Computed values

Formula & Symmetry & Case & Functional & Remark & Result & experimental value \\
\hline
InScYN$_3$ & Cm & +4.5% [001]/[010] shear strain & DFT-LDA & - & orientationally averaged effective hole mass (harmonic average) 0.447 m0 & - \\
α-Ga2O3 & R-3c & +1.5% uniaxial strain along [1-100], other dimensions held & DFT-LDA & - & conduction-band effective mass 0.23 m0 & Ga2O3 (alpha (corundum, rhombohedral), R-3c): electron mass = 0.316 m_e (film, along c, infrared ellipsometry) \\
GeS (germanium monosulfide) & - & sheet & CHGNet 0.3.0 (machine-learned potential) & without LO-TO splitting & highest optical phonon frequency at Γ 231 cm-1 & - \\
SnSi2Ge3 & P3m1 & +0.5% uniaxial strain along [0001] & DFT-LDA & - & energy relative to the unstrained structure 0.257 meV per atom; axial stress under uniaxial loading (tensile positive) 0.718 GPa & - \\
CsCl-type CoAl & - & - & DFT (PBEsol) & - & N(E) within ~0.2 eV of E$_F$ 0.406 states/eV per atom; G$_{VRH}$ 118.9 GPa; Hill-averaged Young's modulus 296.3 GPa; single-crystal elastic constant C12 139.7 GPa; single-crystal elastic constant C44 152.4 GPa; Poisson's ratio (Hill) 0.246 & Young's modulus = 294 GPa (B2) \\
FeTiLa$_2$O$_6$ & Fm$\bar{3}$m & - & LAK & - & net magnetic moment μ 0.40 μ_B/atom & - \\
HInO2 & Pmn21 & +3% uniaxial strain along [001] & DFT (PBEsol) & - & average volume per atom 10.1 Å^3/atom & unstrained HInO2 (Pmn21): volume = 9.80 Å³/atom (diffraction) \\
ordered Mg$_{0.375}$Zn$_{0.625}$O & P3m1 & +1.5% [11$\bar{2}$0]/[0001] shear strain & PET-OMat-S (machine-learned potential) & - & energy relative to the unstrained structure 0.401 meV per atom; stress in shear 0.676 GPa & - \\
ordered Si$_{0.5}$Ge$_{0.5}$ & Pmma & at 6 GPa & SevenNet-l3i5 (machine-learned potential) & - & minimum optical phonon frequency ω$_{min}$ at the Γ point (imaginary modes negative) 101.6 cm-1 & - \\
InAlP2 & P3m1 & +0.5% biaxial strain in the (0001) plane & DFT (PBE) & - & energy relative to the unstrained structure 0.545 meV per atom; mean in-plane normal stress in the tension-positive convention 0.743 GPa & - \\
In5PAs2Sb2 & Imm2 & - & MACE-MPA-0+D3(BJ) (machine-learned potential) & - & E$_{form}$ -0.11 eV/atom & - \\
rhombohedral GaLaO3 & R-3c & +1.2% biaxial strain in the (0001) plane & DFT (PBE) & without LO-TO splitting & highest optical phonon frequency at Γ 639 cm-1 & - \\